Calculated properties

Within DFT-PBEsol, ZrSi3O8 (space group Pmmm) is found to have a calculated band gap Eg of 1.21 eV.
Within PBE+D3(BJ), ReW2TaSe8 (space group Pmm2) is found to have a calculated band gap Eg of 0.00 eV.
Within DFT-HSE06, CdHg2SeTe2 (space group I-4m2) is found to have a calculated band gap Eg of 0.21 eV.
SnPtS4 (space group P2/m) (on the lattice of TiPtS4) was studied in rev-vdW-DF2, where its calculated band gap Eg equals 1.04 eV.
hexagonal MgCsCl3 (space group P63/mmc) was studied in GW (G₀W₀@PBE), where its calculated band gap Eg equals 7.74 eV. Experiment gives MgCsCl3 (P63/mmc) a band gap of 8.5 eV.
MoPt (space group P-3m1) (on the lattice of MoRu) was studied in DFT-r2SCAN, where its calculated band gap Eg equals 0.00 eV.
Ge3Sn (space group P-4m2) was studied in PBEsol0, where its calculated band gap Eg equals 0.00 eV.
HfZr (space group Cmmm) (at 1.5 GPa) was studied in DFT-PBE, where its calculated band gap Eg equals 0.00 eV.
Within HSE06@PBE, AlGaSb2 (space group P3m1) is found to have a calculated band gap Eg of 0.73 eV.
A 2D slab of Sb2Te3 was studied in HSE06@PBE, where its calculated band gap Eg equals 1.08 eV.
Within DFT-HSE06, ilmenite-type SnMnO3 (space group R-3) is found to have a calculated band gap Eg of 2.14 eV.
Ti2CaSrO6 (space group I-42m) was studied in PBEsol+U, where its calculated band gap Eg equals 2.76 eV.